DFT results

rhombohedral RhNaO2 (R-3m, no. 166) by DFT-HSE06 => calculated bandgap 3.14 eV [experiment: band gap = 1.8 eV (298 K, UV-vis diffuse reflectance)]